Simulation summary

## Sn3In5AuCu3 in #8
GGA-PBEsol results
calculated band gap: 0.00 eV

## Ru6WMoGe8 in #146
MACE-MPA-0 (machine-learned potential) results
formation energy: -0.24 eV per atom

## ZnKRbSe in #216, using the RbKZnTe cell parameters
GGA-PBEsol results
mean distance to the nearest neighbour: 3.596 Å
mean distance from the Se site to its 8 nearest neighbours: 3.596 Å

## CuAgNi6 in #12
SevenNet-0 (machine-learned potential) results
bulk modulus: 177 GPa

## C2N2Se in #61
r²SCAN results
calculated smallest direct gap: 3.770 eV

## ordered PbS0.25Te0.75 in #166, biaxial ε_∥ = +3%, (0001) plane
r²SCAN results
volume: 33.5 Å³ per atom

## SnGeSeTe in #160
r²SCAN results
formation energy: -0.21 eV per atom

## Al6BP7 in #160
GGA-PBEsol results
formation energy: -0.43 eV per atom

## 9R perovskite barium metasilicate, biaxial ε_∥ = +0.75%, (0001) plane
TM results
mean electron effective mass: 0.41 electron masses

## double perovskite strontium aluminum niobate, biaxial ε_∥ = +1.5%, (001) plane
AM05 results
calculated smallest direct gap: 2.982 eV

## Ag2LiSbTe4 in I-42m
r²SCAN results
remark: doubtful: the gap is so narrow that the bands may be inverted
mean electron effective mass: 0.06 electron masses

## C4H5N3O2 in #1, at 4.5 GPa
r²SCAN+D3(BJ) results
longest distance from H to its first shell of neighbours: 1.084 Å
change in volume: -15.74 %

## LiF2H in #166, +4.5% (11-20) biaxial strain, out-of-plane dimension fixed
GGA-PBEsol results
lowest optical phonon at the zone centre (negative if imaginary): 132.2 cm⁻¹
mean electronic relative permittivity: 1.899
long-wavelength refractive index (mean over directions): 1.378
measured: unstrained LiF2H (R-3m): refractive index 1.319 (at 589 nm, middle principal value)

## PdO2F5 in #1
r²SCAN+D3(BJ) results
longest distance from F to its first shell of neighbours: 2.118 Å

## Al2LuLaO6 in #164, at 10 GPa
DD-RSH-CAM results
calculated smallest direct gap: 7.124 eV

## MnMoTaV in #131
rVV10 results
density of states within about 0.2 eV of the Fermi level: 0.688 states/eV per atom

## AuPd3Fe2 in #123, spin-polarized, FM
OFR2 results
density of states within about 0.4 eV of the Fermi level: 0.693 states/eV per atom
spin polarisation near the Fermi level: -55.85 %
largest spin moment on one atom: 3.040 μB

## C18H16O4S2 in #14, at 4 GPa
PET-OMAD-S+D3(BJ) (machine-learned potential) results
volume: 8.0 Å³ per atom
measured: C18H16O4S2 (P21/c) at ambient pressure: volume 10.39 Å³/atom (293 K, diffraction)

## SnIr2 in #62
DFT-LDA results
volume: 15.7 Å³ per atom

## Al7Ni2Mn2 in #12
PET-OMat-S (machine-learned potential) results
remark: without LO-TO splitting
highest zone-center phonon frequency: 452 cm⁻¹

## AlPrBaO4 in #63
MACE-MPA-0 (machine-learned potential) results
highest zone-centre vibration of the computed cell: 680.0 cm⁻¹
energy relative to the I4mm order: 25.42 meV/atom

## Al2GaIn3P6 in #21
evGW@r²SCAN results
calculated smallest direct gap: 2.438 eV

## Rb3SbF6 in #146
GGA-PBEsol results
calculated band gap: 4.36 eV

## B2 CoGa in Pm-3m, +3.6% uniaxial strain along [001]
r²SCAN-L results
mean Fermi velocity: 2.965 10⁵ m/s
energy relative to the unstrained cell: 2.799 meV/atom
uniaxial stress, positive in tension: 1.505 GPa

## ordered Zn4Al0.5Ga0.5 in #12
r²SCAN results
shortest distance from Zn to its first shell of neighbours: 2.628 Å
longest distance from Zn to its first shell of neighbours: 2.854 Å

## C12H12Br4CuN2 in P-1, -0.8% biaxial strain in the (100) plane
DFT-LDA results
remark: doubtful: a missing or small moment may come from starting with too little spin, or none
calculated band gap: 0.00 eV

## PtCdBa in #129
OFR2 results
density of states within about 0.2 eV of the Fermi level: 0.299 states/eV per atom

## CoMo2 in #140, -1.5% uniaxial strain parallel to [110]
r²SCAN results
volume: 13.8 Å³ per atom

## IrIn2 in Fm-3m
BLYP results
volume: 23.4 Å³ per atom

## γ-Nb4N3 in #139, +1.5% uniaxial strain parallel to [110]
r²SCAN results
mean transverse strain: -0.407 %

## LaCuF6 in R-3
SevenNet-l3i5 (machine-learned potential) results
remark: doubtful: it relaxed to a cell whose proportions differ from the given one's by over 8%
bulk modulus: 10 GPa

## modified-fluorite ruthenium dioxide
LAK results
density of states within about 0.4 eV of the Fermi level: 0.511 states/eV per atom